DFT (PBEsol) gives orthorhombic Mo4TaTi (Cmmm) a formation energy per atom of -0.18 eV per atom.
DFT (r2SCAN) predicts that monoclinic O2Si (P21/c) (remark: without LO-TO splitting) has a top zone-centre optical mode of 1214 cm^-1. Experiment gives O2Si (rutile (stishovite), P42/mnm) a highest zone-centre phonon of 967 cm⁻¹ (Raman scattering).
SCAN0 gives orthorhombic GaN8Sc6Y (Cmmm) a computed energy gap of 2.24 eV.
DFT (PBEsol) predicts that tetragonal InZr8 (I4/mmm) (on the lattice of Ti8In) has a computed energy gap of 0.00 eV.